Simulation summary

## tetragonal O₄SiZr (I4₁/amd, no. 141)
HSE06 results
elastic modulus C33: 492.2 GPa
elastic modulus C44: 111.1 GPa
VRH Poisson's ratio: 0.296
isotropic aggregate VP: 8.941 km/s
isotropic aggregate VS: 4.812 km/s
Debye temperature derived from elastic moduli: 721.6 K
lab value: C33 = 490 GPa (ultrasonic pulse superposition and phase comparison), C44 = 113.6 GPa (zircon, single crystal, set iii of three), Poisson's ratio = 0.25 (zircon, 298 K), longitudinal speed of sound = 8.935 km/s (zircon, single crystal, 298 K, Hill average from single-crystal elastic constants, ultrasonic pulse), transverse speed of sound = 4.828 km/s (zircon, single crystal, 298 K, Hill average from single-crystal elastic constants, ultrasonic pulse), Debye temperature = 725 K (zircon, from elastic constants set iii)

## AlInS2 (R-3m)
PBEsol results
elastic modulus C33: 121.4 GPa
elastic modulus C44: 14.87 GPa
VRH Poisson's ratio: 0.321
isotropic aggregate VP: 4.756 km/s
isotropic aggregate VS: 2.439 km/s
Debye temperature derived from elastic moduli: 300.5 K

## MgSc2SiO6 (R-3)
PBEsol results
elastic modulus C33: 252.3 GPa
elastic modulus C44: 80.49 GPa
VRH Poisson's ratio: 0.247
isotropic aggregate VP: 8.299 km/s
isotropic aggregate VS: 4.812 km/s
Debye temperature derived from elastic moduli: 741.6 K

## Hf4WMn5 (P4/mmm)
PBEsol results
elastic modulus C33: 341.7 GPa
elastic modulus C44: 63.15 GPa
VRH Poisson's ratio: 0.316
isotropic aggregate VP: 4.784 km/s
isotropic aggregate VS: 2.484 km/s
Debye temperature derived from elastic moduli: 337.8 K

## PdCo2PtGe2 (P3m1)
PBEsol results
elastic modulus C33: 174.8 GPa
elastic modulus C44: 45.76 GPa
VRH Poisson's ratio: 0.394
isotropic aggregate VP: 4.522 km/s
isotropic aggregate VS: 1.894 km/s
Debye temperature derived from elastic moduli: 269.2 K

## Nb3Co2Cu (P4/mmm)
PBEsol results
elastic modulus C33: 283.1 GPa
elastic modulus C44: 99.79 GPa
VRH Poisson's ratio: 0.377
isotropic aggregate VP: 5.509 km/s
isotropic aggregate VS: 2.445 km/s
Debye temperature derived from elastic moduli: 341.6 K

## Ba2Mo2PO5 (P4/mmm)
HSE06 results
elastic modulus C33: 352.2 GPa
elastic modulus C44: 73.26 GPa
VRH Poisson's ratio: 0.273
isotropic aggregate VP: 6.692 km/s
isotropic aggregate VS: 3.738 km/s
Debye temperature derived from elastic moduli: 509.4 K

## COSe (R3m)
HSE06+D3(BJ) results
elastic modulus C33: 30.79 GPa
elastic modulus C44: 2.43 GPa
VRH Poisson's ratio: 0.250

## hexagonal AlAuNb (P6₃/mmc, no. 194)
HSE06 results
elastic modulus C33: 263.9 GPa
elastic modulus C44: 79.92 GPa
VRH Poisson's ratio: 0.297
isotropic aggregate VP: 5.153 km/s
isotropic aggregate VS: 2.771 km/s
Debye temperature derived from elastic moduli: 360.9 K

## tetragonal AgPt₅Si (P4/mmm, no. 123)
HSE06 results
elastic modulus C33: 285.0 GPa
elastic modulus C44: 66.82 GPa
VRH Poisson's ratio: 0.360
isotropic aggregate VP: 4.231 km/s
isotropic aggregate VS: 1.977 km/s
Debye temperature derived from elastic moduli: 265.5 K

## tetragonal CaIn₂Se₄ (P4̄2m, no. 111)
HSE06 results
elastic modulus C33: 37.37 GPa
elastic modulus C44: 5.79 GPa
VRH Poisson's ratio: 0.366

## trigonal ordered Si₀.₅Ge₀.₅O₂ (P3̄m1, no. 164)
rVV10 results
elastic modulus C33: 44.35 GPa
elastic modulus C44: 7.34 GPa
VRH Poisson's ratio: 0.264

## rhombohedral Cu₃Mo₃Pt₂ (R32, no. 155)
PBEsol results
elastic modulus C33: 370.8 GPa
elastic modulus C44: 57.75 GPa
VRH Poisson's ratio: 0.329
isotropic aggregate VP: 4.952 km/s
isotropic aggregate VS: 2.500 km/s
Debye temperature derived from elastic moduli: 344.3 K

## trigonal Cl₆MgNaSb (P312, no. 149)
r2SCAN results
elastic modulus C33: 27.60 GPa
elastic modulus C44: 9.50 GPa
VRH Poisson's ratio: 0.309
isotropic aggregate VP: 3.717 km/s
isotropic aggregate VS: 1.955 km/s
Debye temperature derived from elastic moduli: 220.3 K

## trigonal Br₆MgSn (P312, no. 149)
HSE06 results
elastic modulus C33: 54.89 GPa
elastic modulus C44: 13.83 GPa
VRH Poisson's ratio: 0.279
isotropic aggregate VP: 3.239 km/s
isotropic aggregate VS: 1.795 km/s
Debye temperature derived from elastic moduli: 194.9 K

## tetragonal MgNNi (P4/mmm, no. 123)
r2SCAN results
elastic modulus C33: 596.3 GPa
elastic modulus C44: 52.22 GPa
VRH Poisson's ratio: 0.271
isotropic aggregate VP: 7.232 km/s
isotropic aggregate VS: 4.056 km/s
Debye temperature derived from elastic moduli: 597.5 K

## GaBAs2 (P-4m2)
r2SCAN results
elastic modulus C33: 190.7 GPa
elastic modulus C44: 87.44 GPa
VRH Poisson's ratio: 0.201
estimated Vickers hardness (empirical correlation): 11.08 GPa
isotropic aggregate VP: 6.072 km/s
isotropic aggregate VS: 3.714 km/s

## LaPd6Sb (P4/mmm)
r2SCAN results
elastic modulus C33: 181.0 GPa
elastic modulus C44: 56.42 GPa
VRH Poisson's ratio: 0.356
isotropic aggregate VP: 4.253 km/s
isotropic aggregate VS: 2.013 km/s
Debye temperature derived from elastic moduli: 260.0 K

## Ru2Ni3PtAl6 (P4/mmm)
PBEsol results
elastic modulus C33: 290.2 GPa
elastic modulus C44: 107.2 GPa
VRH Poisson's ratio: 0.299
isotropic aggregate VP: 6.201 km/s
isotropic aggregate VS: 3.322 km/s
Debye temperature derived from elastic moduli: 473.5 K

## trigonal Cu₂PbSb₂Sr (P3̄m1, no. 164)
r2SCAN results
elastic modulus C33: 67.64 GPa
elastic modulus C44: 29.23 GPa
VRH Poisson's ratio: 0.275
isotropic aggregate VP: 3.639 km/s
isotropic aggregate VS: 2.027 km/s
Debye temperature derived from elastic moduli: 228.4 K

## tetragonal BaFScSn (P4/nmm, no. 129)
PBEsol results
elastic modulus C33: 42.71 GPa
elastic modulus C44: 23.99 GPa
VRH Poisson's ratio: 0.281
isotropic aggregate VP: 3.687 km/s
isotropic aggregate VS: 2.035 km/s
Debye temperature derived from elastic moduli: 225.8 K

## trigonal GeS₃Sn (P3̄1m, no. 162)
rev-vdW-DF2 results
elastic modulus C33: 36.73 GPa
elastic modulus C44: 8.19 GPa
VRH Poisson's ratio: 0.295

## trigonal PdRu (P3̄m1, no. 164)
r2SCAN results
elastic modulus C33: 390.1 GPa
elastic modulus C44: 50.56 GPa
VRH Poisson's ratio: 0.347
isotropic aggregate VP: 5.399 km/s
isotropic aggregate VS: 2.613 km/s
Debye temperature derived from elastic moduli: 361.1 K

## rhombohedral GaInO₆Sc₂ (R3, no. 146)
PBEsol results
elastic modulus C33: 252.3 GPa
elastic modulus C44: 72.99 GPa
VRH Poisson's ratio: 0.325
isotropic aggregate VP: 7.259 km/s
isotropic aggregate VS: 3.699 km/s
Debye temperature derived from elastic moduli: 547.9 K

## tetragonal Cr₄Mg (I4/m, no. 87), at the lattice parameters of Cr₄Al
r2SCAN results
elastic modulus C33: 394.1 GPa
elastic modulus C44: 47.51 GPa
VRH Poisson's ratio: 0.383
isotropic aggregate VP: 6.906 km/s
isotropic aggregate VS: 3.010 km/s
Debye temperature derived from elastic moduli: 444.3 K

## tetragonal LiPd₈ (I4/mmm, no. 139), at the lattice parameters of Pd₈Cu
r2SCAN results
elastic modulus C33: 204.1 GPa
elastic modulus C44: 79.14 GPa
VRH Poisson's ratio: 0.350
isotropic aggregate VP: 4.659 km/s
isotropic aggregate VS: 2.237 km/s
Debye temperature derived from elastic moduli: 306.5 K

## hexagonal GaInN₂Y₄ (P6̄m2, no. 187)
r2SCAN results
elastic modulus C33: 165.3 GPa
elastic modulus C44: 58.29 GPa
VRH Poisson's ratio: 0.249
isotropic aggregate VP: 5.402 km/s
isotropic aggregate VS: 3.121 km/s
Debye temperature derived from elastic moduli: 376.8 K

## rhombohedral Al₄Co₂Ni (R3̄m, no. 166)
HSE06 results
elastic modulus C33: 279.5 GPa
elastic modulus C44: 100.8 GPa
VRH Poisson's ratio: 0.236
isotropic aggregate VP: 7.482 km/s
isotropic aggregate VS: 4.398 km/s
Debye temperature derived from elastic moduli: 624.4 K

## trigonal Al₃AsInP₃ (P3m1, no. 156), at the lattice parameters of GaAl₃P₃As
HSE06 results
elastic modulus C33: 194.3 GPa
elastic modulus C44: 34.48 GPa
VRH Poisson's ratio: 0.317
isotropic aggregate VP: 6.680 km/s
isotropic aggregate VS: 3.461 km/s
Debye temperature derived from elastic moduli: 418.1 K

## tetragonal SiU₃ (I4/mmm, no. 139), initial space group Fmmm, No. 69
PBEsol results
elastic modulus C33: 278.8 GPa
elastic modulus C44: 119.2 GPa
VRH Poisson's ratio: 0.235
isotropic aggregate VP: 4.232 km/s
isotropic aggregate VS: 2.491 km/s
Debye temperature derived from elastic moduli: 311.5 K

## tetragonal CaCoGe (P4/nmm, no. 129)
PBEsol results
elastic modulus C33: 55.94 GPa
elastic modulus C44: 40.87 GPa
VRH Poisson's ratio: 0.243
isotropic aggregate VP: 4.671 km/s
isotropic aggregate VS: 2.722 km/s
Debye temperature derived from elastic moduli: 341.1 K

## rhombohedral CdLaPS (R3̄m, no. 166)
PBEsol results
elastic modulus C33: 98.19 GPa
elastic modulus C44: 31.68 GPa
VRH Poisson's ratio: 0.311
isotropic aggregate VP: 4.377 km/s
isotropic aggregate VS: 2.290 km/s
Debye temperature derived from elastic moduli: 264.5 K